crystal	symmetry	system	theory	remark	result	measured
CdAg8	I4/mmm	-	r2SCAN	-	formation energy -0.02 eV/atom	-
TaPt3Se8	C2/m	+1.6% uniaxial strain along [001], other dimensions held	HSE06+D3(BJ)	-	density of states within about 0.4 eV of the Fermi level 0.232 states/eV per atom; energy relative to the unstrained cell 2.614 meV/atom; uniaxial stress, positive in tension 2.523 GPa	-
Ir4VSi5	P3m1	-	HSE06	-	formation energy -0.62 eV/atom	-
PtTiZr2Se8	P2/m	at a pressure of 1 GPa	HSE06+D3(BJ)	doubtful	theoretical smallest direct gap 0.445 eV	-
Li2Cu2Pd	R-3m	-	PET-OMat-S (machine-learned potential)	-	formation energy -0.21 eV/atom	-
Cr2Ta3	I4/mmm	in the V3Cr2 lattice	HLE17	-	density of states within about 0.2 eV of the Fermi level 0.689 states/eV per atom	-
Rb3SbO4	Imm2	-	SCAN	-	mean electron effective mass 0.46 m_e	-
RhTa4Si	I422	-	MACE-MPA-0 (machine-learned potential)	-	shear modulus (Hill average) 77.76 GPa; Young's modulus (Hill average) 212.1 GPa; elastic constant C11 380.1 GPa; elastic constant C12 219.6 GPa; elastic constant C13 200.8 GPa; elastic constant C33 339.5 GPa	-
Cu3WTi4	P4/mmm	-	r2SCAN	-	volume 14.9 Å³/atom	-
PtIrRuMo3	Amm2	uniaxial strain ε = -1.2% along [001]	r2SCAN	-	density of states within about 0.4 eV of the Fermi level 0.756 states/eV per atom; uniaxial stress, positive in tension -4.268 GPa	-
SnAg2Cu3	Amm2	-	PBEsol	-	density of states within about 0.2 eV of the Fermi level 0.294 states/eV per atom	-
C16H6Cl2N4	P21/c	at a pressure of 4 GPa	r2SCAN+D3(BJ)	-	volume 9.4 Å³/atom	C16H6Cl2N4 (P21/c) at ambient pressure: volume 11.69 Å³/atom (296 K, diffraction)
ZnTa3N	Cmcm	at a pressure of 2 GPa	r2SCAN	-	longest distance from Zn to its first shell of neighbours 2.724 Å; change in volume -0.800 %	-
RhLaP	P63/mmc	-	HSE06	doubtful: it includes the strain energy of another functional's geometry	formation energy -1.45 eV/atom	-
sodium antimonate (NaSbO3)	Cmcm	uniaxial strain ε = -2% along [010]	optB88-vdW	-	mean electron effective mass 0.45 m_e	-
LuSe5	Cmcm	at a pressure of 3 GPa	vdW-DF-C09	-	density of states within about 0.4 eV of the Fermi level 0.454 states/eV per atom	-